Simulation summary

crystal	space group	system	theory	remark	result	measured
trigonal tantalum vanadium molybdenum carbide Ta<sub>2</sub>VMoC<sub>2</sub>	P3m1	-	MACE-MPA-0 (machine-learned potential)	-	elastic constant C44 85.27 GPa; Poisson's ratio (Hill average) 0.318; longitudinal speed of sound in a polycrystal 6.182 km/s; transverse speed of sound in a polycrystal 3.196 km/s; elastic Debye temperature 455.1 K	-
tetragonal B<sub>2</sub>AsN	P-4m2	-	r²SCAN	-	calculated smallest direct gap 0.155 eV	-
trigonal Al<sub>3</sub>NP<sub>2</sub>	P3m1	-	PET-OMat-S (machine-learned potential)	without LO-TO splitting	highest zone-center phonon frequency 658 cm⁻¹	-
orthorhombic SiS<sub>2</sub>	-	(100) in-plane biaxial strain of +2.4%	MACE-MPA-0+D3(BJ) (machine-learned potential)	-	energy relative to the unstrained cell 6.283 meV/atom; mean in-plane stress, positive in tension 1.671 GPa	-
cubic intermetallic YCu	Pm-3m	-	r²SCAN	-	density of states within about 0.4 eV of the Fermi level 0.605 states/eV per atom	-
hexagonal Be	P6<sub>3</sub>/mmc	at a pressure of 5 GPa	PBE+D3	-	density of states within about 0.2 eV of the Fermi level 0.056 states/eV per atom; Drude plasma energy (mean over directions) 5.843 eV; Drude plasma energy (in the basal plane) 6.269 eV; Drude plasma energy (along c) 4.880 eV; resistivity times mean free path, ρλ (mean over directions) 18.49 10⁻¹⁶ Ω m²; resistivity times mean free path, ρλ (in the basal plane) 16.40 10⁻¹⁶ Ω m²	-
rhombohedral sodium indium selenide NaInSe<sub>2</sub>	R-3m	-	LDA	-	calculated smallest direct gap 1.179 eV	-
Li2CP2	I4/mmm	-	WC	doubtful	mean electron effective mass 0.34 electron masses	-
tetragonal Zn<sub>2</sub>SeO	P-4m2	-	PBEsol	doubtful: the cell and its end members may not have kept one structure	energy of mixing from ZnSe and ZnO in the F-43m structure 158.2 meV/atom	-
cubic magnesium selenide MgSe<sub>2</sub>	Pa-3	in the unit cell of MgTe<sub>2</sub>	HSE06@PBE	-	calculated smallest direct gap 2.402 eV	-
trigonal ZnSiN<sub>2</sub>	P3m1	at a pressure of 1.5 GPa	GW (G0W0 from PBE)	-	calculated smallest direct gap 2.028 eV	-
fluorite CeO<sub>2</sub>	-	at a pressure of 4 GPa	rev-vdW-DF2	-	volume 13 Å³ per atom	CeO2 (Fm-3m) at ambient pressure: volume 13.19 Å³/atom (295 K, diffraction)
tetragonal calcium carbide CaC<sub>2</sub>	I4/mmm	at a pressure of 15 GPa	GW (G0W0 from PBE)	-	calculated band gap 1.9 eV	-
ZrGa2Al	Fm-3m	on the lattice of ZrCu2Al	PBEsol+SOC	-	density of states within about 0.2 eV of the Fermi level 0.856 states/eV per atom; mean Fermi velocity 4.595 10⁵ m/s	-
alpha-quartz SiO<sub>2</sub>	P3<sub>1</sub>21	+1.2% [0001] uniaxial strain	PET-MAD-S 1.6 (machine-learned potential)	-	mean lattice thermal conductivity at 300 K 6.099 W/(m K); lattice thermal conductivity across the c axis at 300 K 4.688 W/(m K); lattice thermal conductivity along the c axis at 300 K 8.921 W/(m K); mean lattice thermal conductivity at 300 K with a single isotope of each element 6.112 W/(m K)	unstrained SiO2 (P3121): thermal conductivity 6.4 W/(m K) (in the basal plane, 295 K, beam-offset square-pulsed source thermoreflectance); unstrained SiO2 (quartz, P3121): thermal conductivity 7.5 W/(m K) (298 K), thermal conductivity 12.6 W/(m K) (single crystal, along c, 298 K)
hexagonal ZnSe	-	at a pressure of 0.5 GPa	HSE06@PBE	-	calculated smallest direct gap 2.464 eV	ZnSe (wurtzite, P63mc) at ambient pressure: band gap 2.79 eV (0 K)
rhombohedral indium gallium nitride InGaN<sub>2</sub>	R3m	-	r2SCAN+SOC	-	calculated smallest direct gap 0.559 eV	In0.5Ga0.5N (alloy, wurtzite, P63mc): band gap 1.75 eV (film, 295 K, optical absorption)
tetragonal InAl<sub>2</sub>AsSb<sub>2</sub>	I-4m2	-	PW91	-	volume 29 Å³ per atom	-
ScAuC	P63mc	-	PBEsol	-	hole mass (harmonic mean over directions) 0.662 m_e; shear modulus (Hill average) 52.86 GPa; Young's modulus (Hill average) 140.0 GPa; elastic constant C11 219.7 GPa; elastic constant C12 139.1 GPa	-
B2 NiAl	-	-	PBEsol	-	volume 12 Å³ per atom	volume 11.96 Å³/atom (diffraction)
L12 TiPd<sub>3</sub>	Pm-3m	uniaxial [001] strain of +1.6%, laterally clamped	LDA	doubtful	density of states within about 0.2 eV of the Fermi level 0.322 states/eV per atom	-
tetragonal ZrSiO	P4/nmm	-	LAK	-	density of states within about 0.2 eV of the Fermi level 0.157 states/eV per atom	-
3C-SiC	-	sheared by +1.8% between the [001] and [110] axes	PBEsol	-	mean distance to the nearest neighbour 1.878 Å; shortest distance from Si to its first shell of neighbours 1.878 Å; longest distance from Si to its first shell of neighbours 1.897 Å	-
tetragonal mercury cadmium telluride HgCdTe<sub>2</sub>	P-4m2	-	LAK	-	volume 38 Å³ per atom	-
alpha-CsCl	-	at a pressure of 3 GPa	PET-OMAD-S (machine-learned potential)	-	volume 30 Å³ per atom	CsCl (Pm-3m) at ambient pressure: volume 34.84 Å³/atom (diffraction)
In2AlN2As	I-4m2	-	PBEsol	-	elastic constant C33 111.6 GPa; elastic constant C44 26.70 GPa; Poisson's ratio (Hill average) 0.379; Vickers hardness (empirical estimate) 4.384 GPa; longitudinal speed of sound in a polycrystal 5.011 km/s; transverse speed of sound in a polycrystal 2.212 km/s	-
trigonal indium scandium nitride In<sub>2</sub>ScN<sub>3</sub>	P-3m1	-	PBEsol	-	hole mass (harmonic mean over directions) 0.404 m_e; shear modulus (Hill average) 109.9 GPa; Young's modulus (Hill average) 276.4 GPa; elastic constant C11 364.5 GPa; elastic constant C12 112.5 GPa	-
tetragonal cadmium mercury selenide CdHgSe<sub>2</sub>	P-4m2	-	PET-OMAD-S (machine-learned potential)	-	bulk modulus 51 GPa	-
D022 VPt3	I4/mmm	-	PET-OMat-S (machine-learned potential)	-	formation energy -0.5 eV per atom	formation enthalpy -110 kJ/mol (direct synthesis calorimetry at 1473 K)
rock-salt CaO	-	-	PET-OMAD-S (machine-learned potential)	-	volume 14 Å³ per atom	volume 13.94 Å³/atom (298 K, diffraction)
perovskite CsCaCl<sub>3</sub>	-	-	HSE06@PBE	-	calculated band gap 6.7 eV	-
omega-Ti	-	at a pressure of 3 GPa	PET-OMAD-S (machine-learned potential)	-	bulk modulus 122 GPa	Ti (ω, P6/mmm) at ambient pressure: bulk modulus 138 GPa